Simulation summary

Task: estimate the DFT (LDA) result for demicheleite-(Cl) (BiSCl) [Pnma] (-0.5% biaxial strain in the (001) plane).
Answer: calculated direct gap E_g,dir 1.710 eV
In the lab, unstrained BiSCl (SbSI type, Pnma) shows a band gap of 1.89 eV.

Q: What does PBE+D3 give for GaAlSb2 [Pmn21]?
A: The calculated direct gap E_g,dir is 0.502 eV.

Q: What does DFT (r2SCAN) give for Sc3InN4 [Pm-3m]?
A: The calculated direct gap E_g,dir is 1.118 eV.

Q: What does GW (G0W0 from PBE) give for Ge₃Si₅ [Pmm2]?
A: The calculated direct gap E_g,dir is 0.986 eV.

Task: estimate the HSE06@PBE result for Li2GaAlO4 [Pc].
Answer: calculated direct gap E_g,dir 5.864 eV

Q: What does HSE06@PBE give for rutile GeO2 [P42/mnm] (-2% biaxial strain in the (001) plane)?
A: The calculated direct gap E_g,dir is 3.169 eV.
Measurements on unstrained GeO2 (rutile, P42/mnm) find a band gap of 4.68 eV.

Q: What does WC give for tetragonal strontium hafnate (+0.75% [100] uniaxial strain)?
A: The calculated direct gap E_g,dir is 3.994 eV.
Measurements on SrHfO3 (Pnma) find a band gap of 6.1 eV (film, spectroscopic ellipsometry).

Task: estimate the PBE+D3(BJ) result for K₂Hg₃Ge₂Te₈ [C2].
Answer: calculated direct gap E_g,dir 0.705 eV

Q: What does DFT (LDA) give for the cadmium tin oxide CdSnO₂ [P4mm]?
A: The calculated direct gap E_g,dir is 1.116 eV.

Q: What does PBE+D3(BJ)+SOC give for B3N2P [Amm2]?
A: The calculated direct gap E_g,dir is 0.922 eV.

Q: What does DFT (PBEsol) give for CdZn3O4 [Cm]?
A: The calculated direct gap E_g,dir is 0.248 eV.
Experimentally, CdZn3O4 (alloy, P63mc) has a band gap of 2.46 eV (film, near-band-edge luminescence).

Q: What does HSE06@PBE give for MgZnSn2O6 [R3]?
A: The calculated direct gap E_g,dir is 4.206 eV.